PBE gives a neutral O vacancy (next to 6 Mg) in Mg3ZnO4 in R-3m (32-atom cell) a mean outward shift of the defect site's first shell of neighbours of 0.015 Å and a largest shift of a host atom of 0.016 Å.
PBEsol predicts that a (100)-oriented surface of V$_3$B$_2$ in P4/mbm (d$_{slab}$ = 11.4 Å) has a surface energy of 4.30 J/m2.
PBEsol gives the (100) surface of LuOs2Si2 in I4/mmm (4.1 Å film) a mean distance to the nearest neighbour of 2.506 Å, a distance between the film's outermost nuclei of 2.912 Å and a shortest distance between two atoms of 2.427 Å.
r²SCAN+D3(BJ) gives a 2D sheet of ordered GaTe$_{0.25}$Se$_{0.25}$S$_{0.5}$ in Cm (2 layers thick) a cleavage energy of 0.27 J/m2.
TPSS predicts that ZrFe$_6$Si$_6$ in P6/mmm (remark: not the ground state) has a density of states within about 0.4 eV of the Fermi level of 0.804 states/eV per atom, a spin polarisation near the Fermi level of -43.87 % and a largest spin moment on one atom of 1.301 μB.
vdW-DF-C09 predicts that a (11$\bar{2}$0)-oriented surface of ordered SnSi$_{1.5}$Ge$_{1.5}$C in R3m (d$_{slab}$ = 3.7 Å) (remark: doubtful) has an electron affinity of 4.31 eV.
PBE predicts that a 2D sheet of TiSe$_2$ (with +3% equibiaxial strain applied in the sheet plane) has a density of states within about 0.4 eV of the Fermi level of 0.249 states/eV per atom.
r²SCAN predicts that Al substituting for Si (next to 4 Si) in Si3C in P-4m2 (8.33% Al) has a lattice constant a of 3.373 Å, a lattice constant c of 5.180 Å, a mean distance from the doped site to its 4 nearest neighbours of 2.337 Å and a change in volume per atom of 0.351 %.
PBEsol predicts that ordered Be$_3$Zn$_{0.5}$Cd$_{0.5}$O$_4$ in Imm2 has a density of 4.205 g/cm³, a mean distance to the nearest neighbour of 1.668 Å, a lattice constant a of 5.588 Å, a lattice constant b of 6.816 Å, a lattice constant c of 7.462 Å and a mean distance from Zn to its 4 nearest neighbours of 1.944 Å.
optB86b-vdW predicts that BiSbTe$_3$ in R3m (remark: doubtful: it includes the strain energy of another functional's geometry) has a formation energy of -0.17 eV/atom.
PBE predicts that S on the P site (S$_{P}$) in Au$_2$PbP$_2$ in Cmcm (1 of 12 replaced) has a density of states within about 0.4 eV of the Fermi level of 0.339 states/eV per atom.
r²SCAN gives GeSi$_5$ in Cm a lattice constant a of 10.79 Å, a lattice constant b of 3.854 Å, a lattice constant c of 12.72 Å and a β of the conventional cell of 90.62 °.
PBE predicts that In2GaNAs2 in Imm2 has a lattice constant a of 3.918 Å, a lattice constant b of 12.22 Å, a lattice constant c of 5.605 Å, a density of 5.731 g/cm³, a mean distance to the nearest neighbour of 2.288 Å and a shortest distance between two atoms of 2.182 Å.
SCAN predicts that La$_8$Sn$_5$Pb in I$\bar{4}$ has a density of states within about 0.4 eV of the Fermi level of 0.551 states/eV per atom.
r²SCAN+D3(BJ) gives a sheet of WSTe a theoretical band gap of 1.35 eV.
PBE gives the (010) surface of W2Si3Ge in Amm2 (4.6 Å film) a surface energy of 2.00 J/m2.
LDA gives a (110)-oriented surface of Mo (d$_{slab}$ = 17.6 Å) a work function of 4.86 eV. In the lab, it shows a work function of 4.95 eV ((110) face).
PBEsol predicts that a (11$\bar{2}$0)-oriented surface of PbSnSeTe in R3m (d$_{slab}$ = 6.6 Å) has a surface energy of 0.45 J/m2.
r²SCAN+SOC gives Ta3Nb4VC6N2 in Cm (remark: doubtful: it includes the strain energy of another functional's geometry) an energy of mixing from Ta3Nb4VN8 and Ta3Nb4VC8 in the Cm structure of -4.085 meV/atom.
rSCAN gives a (001)-oriented surface of K2NiF4-type K$_2$MnF$_4$ (d$_{slab}$ = 19.7 Å) a theoretical band gap of 1.68 eV.
PBE predicts that a sheet of ZrTiSe4 has a density of states within about 0.4 eV of the Fermi level of 0.191 states/eV per atom.
r²SCAN+rVV10 predicts that a (001)-oriented surface of CdO in P4$_2$/mnm (d$_{slab}$ = 5.4 Å) has an ionization energy of 5.61 eV.
PBEsol gives a (100)-oriented surface of VGeO$_4$ in Cmmm (d$_{slab}$ = 6.3 Å) a work function of 6.07 eV.
r²SCAN predicts that a (11$\bar{2}$0)-oriented surface of TiHfCN in R3m (d$_{slab}$ = 6.3 Å) (remark: doubtful) has a density of states within about 0.2 eV of the Fermi level of 0.395 states/eV per atom.
PBEsol predicts that the (100) surface of TiVO4 in Pmn21 (5.6 Å film) has a surface energy of 0.27 J/m2.
PBE+D3(BJ) predicts that Cr on the Mo site (Cr$_{Mo}$) (next to 5 S and 1 Se) in ordered W$_{0.5}$Mo$_{0.5}$S$_{1.25}$Se$_{0.75}$ in Cm (1 of 4 replaced) (remark: doubtful) has a substitution energy of 0.82 eV.
SevenNet-0 (machine-learned potential) predicts that a neutral missing Cr atom (v$_{Cr}$) in C40 CrSi$_2$ in P6$_2$22 (27-site supercell, μ_Si at the Si-rich limit) has a formation energy of 0.77 eV.
PBE gives a (110) film of In (about 15 Å thick) a density of states within about 0.2 eV of the Fermi level of 0.441 states/eV per atom.
PBEsol gives LiOs$_2$CuO$_6$ in R32 a density of states within about 0.4 eV of the Fermi level of 0.630 states/eV per atom.
HSEsol predicts that a (11$\bar{2}$0)-oriented surface of ordered Si$_{0.5}$Ge$_{0.25}$Sn$_{0.25}$ in P3m1 (8.2 Å film with H-terminated surfaces) has a theoretical smallest direct gap of 2.496 eV.
rev-vdW-DF2 gives TaNbRu2 in P2/m a density of states within about 0.2 eV of the Fermi level of 0.554 states/eV per atom.
PBE predicts that a (11$\bar{2}$0)-oriented surface of GeSi$_3$C$_3$Sn in P3m1 (d$_{slab}$ = 6.8 Å) has a mean distance to the nearest neighbour of 1.939 Å, a distance between the film's outermost nuclei of 6.887 Å and a shortest distance between two atoms of 1.779 Å.